## Mn3Co5 (space group No. 25)
DFT-PBEsol results
volume: 10.0 Å³/atom

## ZnGeO3 (space group No. 38)
SevenNet-0 (machine-learned potential) results
volume: 14.8 Å³/atom

## Ni3AlZn2Ga (space group No. 12), (010) in-plane biaxial strain of -1.6%
DFT-PBEsol results
volume: 12.7 Å³/atom

## Pb2CdSnTe4 (space group No. 66), -0.8% [100] uniaxial strain
DFT-r2SCAN results
volume: 32.3 Å³/atom

## Sc3ZrRu4 (space group No. 12)
DFT-r2SCAN results
volume: 16.5 Å³/atom

## Hf2PtNiGe2 (space group No. 160)
DFT-PBEsol results
volume: 17.6 Å³/atom

## BaAg2 (space group No. 191)
DFT-r2SCAN results
volume: 29.7 Å³/atom
measured: BaAg2 (Imma): volume = 27.99 Å³/atom (293 K, diffraction)

## C2H12F6N6Ti (space group C2/m)
HSE06+D3(BJ) results
volume: 9.8 Å³/atom

## C8H2F4S4 (space group No. 12), 4.5 GPa
HSE06+D3 results
volume: 13.4 Å³/atom

## CaF2 (space group P63/mmc)
DFT-r2SCAN results
volume: 12.0 Å³/atom
measured: CaF2 (Fm-3m): volume = 13.58 Å³/atom (diffraction)

## HfZrTaSe6 (space group No. 156)
rev-vdW-DF2 results
volume: 23.8 Å³/atom

## Cu2CdO4 (space group I41/a)
MACE-MPA-0 (machine-learned potential) results
volume: 11.3 Å³/atom

## FeCo3Pt (space group No. 11)
DFT-r2SCAN results
volume: 12.1 Å³/atom

## NiPt3Si8 (space group No. 221), (110) in-plane biaxial strain of -1.2%
PET-OMAD-S (machine-learned potential) results
volume: 15.1 Å³/atom

## Hf3CdC2 (space group No. 194)
DFT-PBEsol results
volume: 15.5 Å³/atom

## Mg6SSeTe4 (space group No. 156)
DFT-HSE06 results
volume: 30.4 Å³/atom

## Ag3In2 (space group No. 70)
SevenNet-l3i5 (machine-learned potential) results
volume: 20.8 Å³/atom

## Cu2FeGaSe4 (space group I-42m)
DFT-PBEsol results
volume: 20.9 Å³/atom

## Hf3NbO8 (space group P-4m2)
DFT-r2SCAN results
volume: 10.8 Å³/atom

## LaMnSbO6 (space group No. 149), (0001) in-plane biaxial strain of -1%
r2SCAN+rVV10 results
volume: 13.0 Å³/atom

## VCu3 (space group No. 59)
DFT-PBEsol results
volume: 11.8 Å³/atom

## Nb6GaPt (space group No. 200)
DFT-PBEsol results
volume: 16.8 Å³/atom

## hexagonal ZnTe (space group No. 186)
DFT-PBEsol results
volume: 27.7 Å³/atom
measured: volume = 27.59 Å³/atom (diffraction)

## hexagonal Co3N
SevenNet-0 (machine-learned potential) results
volume: 9.8 Å³/atom